Simulation summary

Crystal; Space group; System; Theory; Remark; Result; lab value
cobalt orthosilicate; No. 227; +1% biaxial strain parallel to (001); BLYP; -; "density of states N(E) averaged over approximately E_F ± 0.4 eV 0.593 states/eV per atom; spin polarisation in the vicinity of the Fermi level -99.43 %; maximum local spin moment 2.535 Bohr magnetons"; unstrained Co2SiO4 (olivine, Pnma): ordered moment = 3.86 μB (single crystal, for Co, 2.5 K, Co1 site (0,0,0), total moment, single-crystal neutron diffraction)
Ag6SbAsO8; No. 195; -; DFT (LDA); -; density of states N(E) averaged over approximately E_F ± 0.4 eV 0.376 states/eV per atom; -
HfVO4; P21/c; -; LAK; doubtful; "density of states N(E) averaged over approximately E_F ± 0.4 eV 0.172 states/eV per atom; spin polarisation in the vicinity of the Fermi level 99.80 %"; -
W2MoSe9; No. 65; -; WC; -; density of states N(E) averaged over approximately E_F ± 0.4 eV 0.777 states/eV per atom; -
W6Cr7; No. 166; -; TPSS; -; density of states N(E) averaged over approximately E_F ± 0.4 eV 1.053 states/eV per atom; -
In2AuSb3; Cm; Imm2 order; DFT-PBEsol; -; density of states N(E) averaged over approximately E_F ± 0.4 eV 0.477 states/eV per atom; -
Nb2TaCo3; No. 8; -; WC; -; density of states N(E) averaged over approximately E_F ± 0.4 eV 1.030 states/eV per atom; -
Co3NiSi8; R-3m; -; PBE+D2; -; density of states N(E) averaged over approximately E_F ± 0.4 eV 0.264 states/eV per atom; -
Bi2Se; No. 164; -; PBE+D3; doubtful; density of states N(E) averaged over approximately E_F ± 0.4 eV 0.496 states/eV per atom; -
Cs4PF; No. 31; -; TPSS; -; density of states N(E) averaged over approximately E_F ± 0.4 eV 0.233 states/eV per atom; -
HfNbTi2O8; Pmmm; -2.4% biaxial strain in the (001) plane; DFT-PBEsol; -; "density of states N(E) averaged over approximately E_F ± 0.4 eV 0.378 states/eV per atom; ΔE vs. the undeformed cell 26.03 meV per atom; mean biaxial stress (tension positive) -15.90 GPa"; -
TiTa2NbO8; No. 71; at 2 gigapascals; DFT (r2SCAN); -; density of states N(E) averaged over approximately E_F ± 0.4 eV 0.492 states/eV per atom; -
RbAgCuBr4; No. 131; +2% biaxial (100) strain at constant perpendicular cell length; DFT-PBEsol; -; "density of states N(E) averaged over approximately E_F ± 0.4 eV 0.212 states/eV per atom; ΔE vs. the undeformed cell 3.592 meV per atom; mean biaxial stress (tension positive) 0.771 GPa"; -
Ta2Al3C4; No. 194; -1% [1-100] uniaxial strain; DFT-PBEsol; -; "density of states N(E) averaged over approximately E_F ± 0.4 eV 0.141 states/eV per atom; ΔE vs. the undeformed cell 1.262 meV per atom; uniaxial stress (+ tensile, − compressive) -3.561 GPa"; -
Co2TiRuSi8; No. 25; -; DFT (r2SCAN); -; density of states N(E) averaged over approximately E_F ± 0.4 eV 0.259 states/eV per atom; -
Zr5TiN6; No. 12; +4.5% [001] uniaxial strain; DFT-PBEsol; -; "density of states N(E) averaged over approximately E_F ± 0.4 eV 0.362 states/eV per atom; ΔE vs. the undeformed cell 24.52 meV per atom; uniaxial stress (+ tensile, − compressive) 15.38 GPa"; -
InAgO; No. 67; -; DFT-PBE; -; density of states N(E) averaged over approximately E_F ± 0.4 eV 0.133 states/eV per atom; -
Hf2Zr3NbN6; No. 156; shear strain of +3.6% between the [1-100] and [0001] directions; DFT-PBE; -; density of states N(E) averaged over approximately E_F ± 0.4 eV 0.286 states/eV per atom; -
InLiS; No. 28; -; DFT-PBEsol; -; density of states N(E) averaged over approximately E_F ± 0.4 eV 0.241 states/eV per atom; -
VSn3S8; P2/m; -0.8% uniaxial strain along [010]; PBE+D3(BJ); -; "density of states N(E) averaged over approximately E_F ± 0.4 eV 0.316 states/eV per atom; spin polarisation in the vicinity of the Fermi level 47.80 %; maximum local spin moment 0.736 Bohr magnetons; ΔE vs. the undeformed cell 0.474 meV per atom; uniaxial stress (+ tensile, − compressive) -0.925 GPa"; -
TaWMo2Se8; Pmm2; +3% biaxial strain in the (010) plane; GFN1-xTB (tight binding); -; "density of states N(E) averaged over approximately E_F ± 0.4 eV 0.310 states/eV per atom; ΔE vs. the undeformed cell 17.88 meV per atom; mean biaxial stress (tension positive) 4.706 GPa"; -
RuCo3NiSi10; No. 8; at 12 gigapascals; rev-vdW-DF2; -; density of states N(E) averaged over approximately E_F ± 0.4 eV 0.322 states/eV per atom; -
ordered Ta0.125Nb0.875C; No. 10; -; DFT (LDA); -; density of states N(E) averaged over approximately E_F ± 0.4 eV 0.355 states/eV per atom; -
L10 PtFe; -; -; DFT-PBE; -; "density of states N(E) averaged over approximately E_F ± 0.4 eV 1.046 states/eV per atom; maximum local spin moment 2.875 Bohr magnetons"; ordered moment = 2.8 μB (for Fe, by neutron diffraction, on a bulk sample)
CrZr4NbN6; P-3m1; -; optB86b-vdW; -; "density of states N(E) averaged over approximately E_F ± 0.4 eV 0.344 states/eV per atom; spin polarisation in the vicinity of the Fermi level -7.37 %; maximum local spin moment 1.998 Bohr magnetons"; -
WMo7N8; P3m1; -4.5% biaxial strain in the (0001) plane, other dimensions held; AM05; -; density of states N(E) averaged over approximately E_F ± 0.4 eV 0.454 states/eV per atom; -
Sb4NI; P3m1; -; optB88-vdW; -; density of states N(E) averaged over approximately E_F ± 0.4 eV 0.440 states/eV per atom; -
W2CrO9; No. 65; -; DFT-PBEsol; -; density of states N(E) averaged over approximately E_F ± 0.4 eV 0.249 states/eV per atom; -
C14 Laves phase TiFe2; -; +2% biaxial (11-20) strain at constant perpendicular cell length; DFT-PBEsol; -; "density of states N(E) averaged over approximately E_F ± 0.4 eV 1.232 states/eV per atom; spin polarisation in the vicinity of the Fermi level -8.71 %; maximum local spin moment 1.398 Bohr magnetons; mean biaxial stress (tension positive) 5.525 GPa"; TiFe2 (P63/mmc): ordered moment = 1.4 μB (for Fe, the largest, on the 6h site, at 4 K)
WTiO4; No. 31; -2% biaxial strain parallel to (001); MS2; -; density of states N(E) averaged over approximately E_F ± 0.4 eV 0.368 states/eV per atom; -
TaWN2; No. 8; +0.8% biaxial strain parallel to (001); DFT (r2SCAN); -; "density of states N(E) averaged over approximately E_F ± 0.4 eV 0.394 states/eV per atom; ΔE vs. the undeformed cell 2.416 meV per atom; mean biaxial stress (tension positive) 4.073 GPa"; -
HfW3C2; No. 194; -2% biaxial strain parallel to (0001); WC; -; "density of states N(E) averaged over approximately E_F ± 0.4 eV 0.681 states/eV per atom; ΔE vs. the undeformed cell 14.83 meV per atom; mean biaxial stress (tension positive) -9.387 GPa"; -